Computed values

Crystal  Space group  Case  Functional  Remark  Calculated energy gap [eV]  experimental value
alpha-ZrBaP2O8  C2/m  -  hybrid DFT (HSE06)  -  6.1  -
CsH2N  Cm  -  DFT (PBEsol)  -  1.9  -
RbSrIrH6  F-43m  -  TPSS  -  3.4  -
1T-HfSe2  P-3m1  -  DFT-LDA  -  0.3  band gap 1.13 eV (n-type)
Ge11C  P3m1  -  hybrid DFT (HSE06)  -  0.0  -
GaInPSb  P2221  fixed InGaPAs cell  DFT-LDA  doubtful: the gap is so narrow that the bands may be crossed or inverted  0.1  -
MgNb2Ni3 intermetallic  P4/mmm  +1.6% (001) biaxial strain, out-of-plane dimension fixed  HSEsol  -  0.0  -
CsHO  Cmc21  ε_biax = -1.5% in the (001) plane  evGW0@r2SCAN  -  6.7  -
MoHfS2Te2  P3m1  -  LDA (VWN)  -  0.0  -
Cr3Si-type RhNb3  -  ε_biax = +1.5% in the (001) plane  DFT (PBEsol)  -  0.0  unstrained RhNb3 (Pm-3n): band gap 0 eV (a metal, no gap)
lead tin mercury telluride Pb2Sn3HgTe6  Cm  -  r2SCAN+SOC  -  0.0  -
wurtzite InN  P63mc  +1.5% shear strain between [1-100] and [0001]  r2SCAN+D3(BJ)  doubtful: the gap is so narrow that the bands may be crossed or inverted  0.1  unstrained InN (wurtzite, P63mc): band gap 0.7 eV (298 K, approximate)
Ga5P2As2Sb  R3m  -  DFT (r2SCAN)  -  0.2  -
LiAlO2  I-42d  -  hybrid DFT (HSE06)  -  7.0  -
SrCO3  Imm2  -  r2SCAN+D3(BJ)  -  5.2  -
magnesium nitride Mg3N2  R-3c  -  CAM-B3LYP  -  5.6  Mg3N2 (anti-bixbyite, Ia-3): band gap 2.8 eV
titanium telluride TiTe4  P4/mcc  -  HSEsol  -  0.0  -
hafnium selenide HfSe3  P21/m  -  HSE06+D3(BJ)  -  0.7  band gap 1.02 eV
lithium silver bismuth bromide Li2AgBiBr6  R3  ε_biax = +3% in the (0001) plane  hybrid DFT (HSE06)  -  3.6  -
InSbTe3  P21/m  fixed BiSbTe3 cell  DFT (r2SCAN)  -  0.3  -
scheelite-type BaWO4  I41/a  -2% biaxial strain in the (001) plane  GW (G0W0@HSE06)  -  7.6  -
ordered MgSe0.5Te0.5  I-42d  ε_biax = -0.75% in the (100) plane  DFT (PBEsol)  -  2.3  -
Na2Bi2O2SSe  P4mm  -  hybrid DFT (HSE06)  -  1.6  -
BeZnS2  P-4m2  -3% biaxial strain in the (001) plane  hybrid DFT (HSE06)  -  3.8  -